First-principles data

formula & case & method & volume per atom [Å^3/atom] & measured \\
\hline
MnP-type SnPd & (100) in-plane biaxial strain of -1% & PBEsol & 19 & unstrained SnPd (Pnma): volume 18.74 Å³/atom (diffraction) \\